Experiment gives Mo (Im-3m) at ambient pressure a volume of 15.57 Å³/atom (diffraction). We ran MS2 on body-centered cubic Mo (4.5 GPa) and found that its cell volume per atom is 15.2 A^3/atom.
When GeIrNi in P6₃/mmc is calculated with DFT-LDA, the cell volume per atom is 12.9 A^3/atom.